Calculated properties

- ordered Ca$_2$SnSe$_{0.5}$S$_{3.5}$ (Pm): GGA-PBEsol (remark: doubtful) mean clamped-ion dielectric constant 7.467, long-wavelength index of refraction (isotropic average) 2.733
- TaNi (P4/mmm), in the unit cell of TaPt: GGA-PBEsol D(E) averaged from about 0.2 eV below to about 0.2 eV above E$_F$ 1.006 states/eV per atom, Fermi velocity averaged over the Fermi surface 3.880 10⁵ m/s, maximum site-projected spin moment 0.000 Bohr magnetons
- LiScSn$_2$O$_6$ (R3), +1.2% uniaxial strain parallel to [0001]: N12 V/N 11.4 A^3/atom
- SrZrPd2 (P4/mmm): rev-vdW-DF2 V/N 22.1 A^3/atom
- GeSi6C (P3m1): GGA-PBEsol D(E) averaged from about 0.2 eV below to about 0.2 eV above E$_F$ 0.121 states/eV per atom
- NaRbK2OI2 (I4mm): N12 m$_e$* 0.35 mₑ
- BeMg3SeTe2S (Cm): PET-OMat-S (machine-learned potential) highest phonon frequency at q = 0 for the cell used in the calculation 430.4 cm^-1
- SrZnAgSn$_2$ (I$\bar{4}$m2): r²SCAN formation enthalpy -0.39 eV/atom
- ScFeO3 (Amm2): HSE (remark: not the ground state) total magnetic moment per atom 1.00 μ_B/atom
- HfIrCu (Cmcm), -2.25% isotropic strain within the (010) plane: r²SCAN unit cell dimension a 4.097 Å, b 9.345 Å, unit cell dimension c 4.943 Å, density 15.24 g/cm³, mean NN distance 2.575 Å, d$_{min}$(Hf–first shell) 2.685 Å
- HfSnO$_4$ (I4$_1$/amd): HLE16 theoretical E$_g$ (direct) 3.352 eV
- ordered Ba$_{0.5}$Sr$_{0.5}$AgZn (P$\bar{3}$m1): MS-B86bl formation enthalpy -0.25 eV/atom
- 1T-tantalum diselenide, -2% uniaxial strain parallel to [1$\bar{1}$00]: r2SCAN+D3(BJ) V/N 21.7 A^3/atom [experiment: unstrained TaSe2 (P63/mmc): volume = 21.75 Å³/atom (diffraction)]
- YIn4N5 (I-4m2): HISS V/N 15.7 A^3/atom
- barium nickel oxide (BaNiO₃) (P6₃mc), -1% biaxial strain parallel to (0001): GGA-PBEsol (remark: without LO-TO splitting) highest-frequency Γ mode without LO–TO splitting 644 cm^-1
- Nb$_3$Pb (Cmcm): PET-OMat-S (machine-learned potential) V/N 19.8 A^3/atom [experiment: Nb3Pb (Pm-3n): volume = 18.96 Å³/atom (diffraction)]
- Hf$_4$AgCu (P4/mmm): r²SCAN V/N 19.5 A^3/atom
- dinickel germanide (Ni$_2$Ge) (P6$_3$/mmc), +2% biaxial strain in (0001), no Poisson relaxation: HSE D(E) averaged from about 0.2 eV below to about 0.2 eV above E$_F$ 0.432 states/eV per atom, E$_{strain}$ 13.86 meV atom⁻¹, average of the two in-plane principal stresses (tension taken as positive) 9.065 GPa
- HgInSbSe (R3m): r²SCAN G$_H$ 17.98 GPa, aggregate Young's modulus Y (VRH) 47.40 GPa, C$_{11}$ 69.14 GPa, C$_{12}$ 29.08 GPa, C$_{13}$ 28.28 GPa, C$_{33}$ 81.75 GPa
- ordered Cd$_{0.5}$Mg$_{0.5}$S$_{0.75}$Te$_{0.25}$ (R3m): r²SCAN formation enthalpy -1.12 eV/atom
- Pb2MgN6C6O6 (R-3): r²SCAN V/N 10.8 A^3/atom
- Mo4CuPt3 (Amm2): HSE03+SOC V/N 14.7 A^3/atom
- Ta$_5$Mo (P$\bar{3}$m1): SevenNet-0 (machine-learned potential) G$_H$ 18.77 GPa, aggregate Young's modulus Y (VRH) 54.64 GPa, C$_{11}$ 231.7 GPa, C$_{12}$ 195.6 GPa, C$_{13}$ 190.0 GPa, C$_{33}$ 223.7 GPa
- SrMgYWO$_6$ (Cm): GGA-PBEsol D(E) averaged from about 0.2 eV below to about 0.2 eV above E$_F$ 0.511 states/eV per atom, G$_H$ 63.54 GPa, aggregate Young's modulus Y (VRH) 167.4 GPa, VRH Poisson's ratio 0.318, polycrystalline longitudinal sound velocity 6.153 km/s, polycrystalline transverse sound velocity 3.181 km/s
- YRh$_2$Al$_2$ (Fmmm): DFT-LDA D(E) averaged from about 0.4 eV below to about 0.4 eV above E$_F$ 0.501 states/eV per atom
- Na2SnZrTe4 (P2/m): GGA-PBEsol V/N 29.7 A^3/atom
- Al (Fm-3m), -2.4% uniaxial strain along [111]: PBEsol+D3 theoretical bandgap energy 0.00 eV [experiment: unstrained Al (Fm-3m): band gap = 0 eV (a metal, no gap)]
- TiSiC$_2$ (P$\bar{4}$m2), +1.6% uniaxial strain parallel to [100]: N12-SX theoretical E$_g$ (direct) 1.839 eV
- V$_4$ZnInN$_2$ (P$\bar{6}$m2): DFT-LDA formation enthalpy -0.87 eV/atom
- Zr$_3$PtSe$_8$ (P$\bar{3}$m1): r2SCAN+D3(BJ) density 6.236 g/cm³, mean NN distance 2.643 Å, unit cell dimension a 3.762 Å, unit cell dimension c 23.91 Å, average distance from the Zr site to its 6 nearest neighbors 2.685 Å
- 3C-silicon carbide, +1% biaxial strain in (111), no Poisson relaxation: GGA-PBEsol E$_{strain}$ 3.630 meV atom⁻¹, average of the two in-plane principal stresses (tension taken as positive) 5.796 GPa
- In$_2$Al$_5$As$_7$ (I$\bar{4}$m2): GGA-PBEsol (remark: without LO-TO splitting) highest-frequency Γ mode without LO–TO splitting 372 cm^-1